DFT results

In experiments on unstrained ZnO (zinc blende, F-43m), the band gap is 3.27 eV. We ran GW (G0W0@PBE) on B3 zinc(II) oxide (-1.5% equibiaxial strain in (111)) and found that its theoretical smallest valence-to-conduction band gap at the same k-point is 1.704 eV.
We ran DFT (LDA) on Al₃AsPSb [P3m1] and found that its compression modulus is 70 GPa.
Experimentally, Sb (rhombohedral, R-3m) has a Debye temperature of 211 K (0 K). Experimentally, Sb (α-As type, R-3m) has a transverse speed of sound of 1800 m/s. When bcc antimony is calculated with DFT (PBEsol), the polycrystalline transverse sound velocity is 1.864 km s⁻¹ and the Debye temperature from elastic wave velocities is 210.5 K.
Measurements on Bi2Se3 (R-3m) find a = 4.143, c = 28.636 Å (rhombohedral alpha, hexagonal setting) and a density of 7.51 g/cm³ (298 K). We ran PBE+D3(BJ) on paraguanajuatite (bismuth(III) selenide) and found that its cell length a is 4.145 angstrom, its c lattice constant is 28.42 angstrom, its ρ_calc is 7.714 g/cm3, its mean nearest-neighbour distance is 2.905 angstrom, its minimum first-shell coordination distance d_min of Se is 2.865 angstrom and its distance from Se to its farthest first-shell neighbor is 3.069 angstrom.
We ran PET-OMat-S (machine-learned potential) on Co₅CuPt₂ [P3m1] and found that its compression modulus is 188 GPa.
When GeMg₂N₄Si [P2₁] (-1% equibiaxial strain in (010)) is calculated with PBE+D3, the theoretical band gap is 3.67 eV.
In experiments on unstrained SiO2 (P42/mnm), the optical gap is 8.75 eV (single crystal, 290 K, optical absorption threshold). When α-quartz silicon dioxide (-1.2% equibiaxial strain in (0001)) is calculated with DFT (LDA), the theoretical smallest valence-to-conduction band gap at the same k-point is 5.832 eV.
We ran DFT (PBE) on FeMnNiPt [Pmmm] (ε = +2.4% along [100], all other strain components zero) and found that its mean nearest-neighbour distance is 2.660 angstrom, its minimum first-shell coordination distance d_min of Mn is 2.660 angstrom and its distance from Mn to its farthest first-shell neighbor is 2.676 angstrom.